Benchmark for Mg3Sb2 (P-3m1)

Lattice thermal conductivity at 300 K. Calculations give 1.36 W/(m K) with Boltzmann equation in PET-MAD, on a structure that the potential relaxed and DFT didn't, by the Boltzmann equation in a learned potential. Experiment gives 1.4 W/(m K) (thermal conductivity, 300 K, lattice part, undoped p-type, approximate) and 2.08 W/(m K) (thermal conductivity, 295 K).